DFT results

[PET-OMat-S (machine-learned potential)] AlSnTe2 (P4/mmm), on the lattice of InSnTe2 (remark: without LO-TO splitting): highest Γ-point phonon frequency = 74 1/cm
[rev-vdW-DF2] MoTe2, sheet, +1% biaxial strain in its plane (remark: without LO-TO splitting): highest Γ-point phonon frequency = 286 1/cm
[MACE-MPA-0 (machine-learned potential)] A15 Cr₃Ge, on the lattice of Cr3Si (remark: without LO-TO splitting): highest Γ-point phonon frequency = 365 1/cm
[PBE] CdHgSSe (P3m1, No. 156), -1.5% uniaxial strain along [11-20] (remark: without LO-TO splitting): highest Γ-point phonon frequency = 234 1/cm
[PBEsol] MgZnTe₂ (P3m1, No. 156), +1.6% biaxial strain in the (0001) plane, other dimensions held (remark: without LO-TO splitting): highest Γ-point phonon frequency = 250 1/cm
[PBE] Li₃AuBr₄ (I4/mmm, No. 139) (remark: without LO-TO splitting): highest Γ-point phonon frequency = 257 1/cm
[MACE-MPA-0 (machine-learned potential)] HfTiGe₂Si₂ (F222, No. 22) (remark: without LO-TO splitting): highest Γ-point phonon frequency = 307 1/cm
[PBEsol] HfB (Fm-3m), on the lattice of HfC (remark: without LO-TO splitting): highest Γ-point phonon frequency = 559 1/cm
[PET-MAD-S 1.6 (machine-learned potential)] K₂PdC₂ (P3̄m1, No. 164), +2.4% uniaxial strain along [0001], other dimensions held (remark: without LO-TO splitting): highest Γ-point phonon frequency = 1774 1/cm [experiment: unstrained K2PdC2 (P-3m1): highest zone-centre phonon = 1850 cm⁻¹ (powder, Raman)]
[PBEsol] RhPtAl₂ (P4/mmm, No. 123) (remark: without LO-TO splitting): highest Γ-point phonon frequency = 391 1/cm
[PET-OMat-S (machine-learned potential)] LiLaCdSb2 (Pmmm) (remark: without LO-TO splitting): highest Γ-point phonon frequency = 325 1/cm
[LDA] Ag4I3Cl (Pm-3m) (remark: without LO-TO splitting): highest Γ-point phonon frequency = 135 1/cm